Task: estimate the r2SCAN+rVV10 result for Mo2S3Te [P3m1] (remark: without LO-TO splitting).
Answer: highest optical phonon frequency at Γ 395 cm^-1

Task: estimate the r2SCAN+D3(BJ) result for SiC [Cmmm] (-0.8% biaxial strain in the (001) plane).
Answer: distance from C to its farthest first-shell neighbor 1.367 angstrom and strain component in the direction normal to (001) 0.219 %

Task: estimate the DFT (LDA) result for Ti2MoAl3 [Cmmm].
Answer: heat of formation -0.36 eV per atom

When unstrained CdS (F-43m) is measured, the volume is 24.81 Å³/atom (diffraction).
Q: What does PET-OMAD-S (machine-learned potential) give for NaCl-type cadmium sulfide (+4.5% axial strain in the [001] direction)?
A: The average volume per atom is 20.2 A^3/atom.

Task: estimate the DFT (r2SCAN) result for ε-titanium monoxide (biaxially strained by -2.4% in the (10-10) plane).
Answer: density of states within about 0.2 eV of the Fermi energy 0.107 states/eV per atom, strain energy Es 18.07 meV per atom and direction-averaged in-plane stress σip (positive for tension) -11.99 GPa

Q: What does SevenNet-0 (machine-learned potential) give for Co2In2Ge [P-3m1]?
A: The lowest zone-center optical phonon frequency (negative if imaginary) is 97.24 cm^-1.

Task: estimate the DFT (r2SCAN) result for cubic Laves phase NbCr2.
Answer: density of states within about 0.2 eV of the Fermi energy 1.002 states/eV per atom

Q: What does hybrid DFT (HSE06) give for Pb2ScNbO6 [R-3] (remark: without LO-TO splitting)?
A: The highest optical phonon frequency at Γ is 813 cm^-1.

Task: estimate the OFR2 result for IrRhZnAl [F-43m] (biaxially strained by -1.6% in the (110) plane).
Answer: density of states within about 0.2 eV of the Fermi energy 0.245 states/eV per atom, average Fermi velocity 9.203 10⁵ m/s, strain energy Es 10.08 meV per atom and direction-averaged in-plane stress σip (positive for tension) -7.531 GPa

Q: What does PET-OMAD-S (machine-learned potential) give for RuSn2 [I4/mcm] (+2% biaxial strain in the (110) plane, other dimensions held) (remark: without LO-TO splitting)?
A: The highest optical phonon frequency at Γ is 212 cm^-1.

Task: estimate the DFT (r2SCAN) result for Cu3Al [I4/mmm].
Answer: resistivity ρ at 300 K 4.5 μΩ-cm

Q: What does BEEF-vdW give for MgCdSi2P4 [I-4]?
A: The heat of formation is -0.33 eV per atom.

Q: What does r2SCAN-L give for CuSiO3 [Pmma] (-1% biaxial strain in the (001) plane) (remark: not the ground state)?
A: The net spin moment is 0.20 Bohr magnetons per atom.

Task: estimate the MACE-MPA-0 (machine-learned potential) result for MgTiGa2 [P4/mmm].
Answer: lowest zone-center optical phonon frequency (negative if imaginary) 125.1 cm^-1

Task: estimate the HSE12+SOC result for CdBi4Sb4Se [R3m] (cell parameters taken from CdIn4Sb4Se).
Answer: calculated band-gap energy 0.00 eV

Q: What does r2SCAN+rVV10 give for Ca2HfNbN4 [P2/m]?
A: The density of states within about 0.2 eV of the Fermi energy is 0.213 states/eV per atom.

Task: estimate the DFT-PBEsol result for AlBP2 [R3m] (at a pressure of 4.5 GPa).
Answer: calculated band-gap energy 0.17 eV

Q: What does DFT (r2SCAN) give for Sc3AlN4 [R-3m]?
A: The average volume per atom is 10.7 A^3/atom.

Q: What does DFT (r2SCAN) give for AgZn2GaSe4 [I-42m] (+2.4% axial strain in the [110] direction)?
A: The average volume per atom is 23.9 A^3/atom.

Task: estimate the DFT-PBEsol result for MgSc3Ir2 [P4/mmm].
Answer: bulk modulus 84 GPa

Task: estimate the rSCAN result for Zr3TiN2 [Amm2].
Answer: density of states within about 0.4 eV of the Fermi energy 0.492 states/eV per atom

Q: What does PET-MAD-S 1.6 (machine-learned potential) give for B19 MoRh?
A: The average volume per atom is 14.5 A^3/atom.

Q: What does DD-PBE0 give for ZnPbF6 [R-3]?
A: The calculated band-gap energy is 4.54 eV.

Q: What does vdW-DF3-opt1 give for PdIrGe [P63mc]?
A: The average volume per atom is 15.0 A^3/atom.

Q: What does DFT (r2SCAN) give for BeZn2STe2 [P63mc] (-3% biaxial strain in the (11-20) plane) (remark: without LO-TO splitting)?
A: The highest optical phonon frequency at Γ is 608 cm^-1.

Task: estimate the DFT-PBEsol result for KNaLiP [R3m] (remark: without LO-TO splitting).
Answer: highest optical phonon frequency at Γ 339 cm^-1

Task: estimate the HSE12s result for SrPbP [P4/nmm].
Answer: density of states within about 0.2 eV of the Fermi energy 0.235 states/eV per atom, GH 24.29 GPa, E_VRH 60.97 GPa, C11 70.36 GPa, C12 43.97 GPa and C13 14.74 GPa

Task: estimate the SCAN result for CaAgInSi2 [I-4m2] (remark: doubtful).
Answer: density of states within about 0.2 eV of the Fermi energy 0.327 states/eV per atom

Measurements on unstrained MgTe (F-43m) find a band gap of 3.6 eV.
Q: What does DD-RSH-CAM give for B3 magnesium telluride (biaxially strained by +0.8% in the (001) plane)?
A: The calculated Eg (direct) is 3.556 eV.

Q: What does MS-B86bl give for Sc2BiAsO6 [R3m]?
A: The hole effective mass mh* harmonically averaged over directions is 1.893 m_0.

Q: What does DFT (r2SCAN) give for InCdGaF6 [P312] (biaxially strained by +3.6% in the (0001) plane)?
A: The unit-cell edge length a is 5.809 angstrom, the unit-cell parameter c is 5.275 angstrom, the density ρ is 4.427 g/cc, the average distance from each atom to its closest neighbor is 2.049 angstrom, the minimum distance from Ga to its nearest neighbors is 1.917 angstrom and the distance from Ga to its farthest first-shell neighbor is 1.917 angstrom.

Task: estimate the hybrid DFT (HSE06) result for CSi7 [P-4m2] (remark: doubtful).
Answer: calculated Eg (direct) 0.272 eV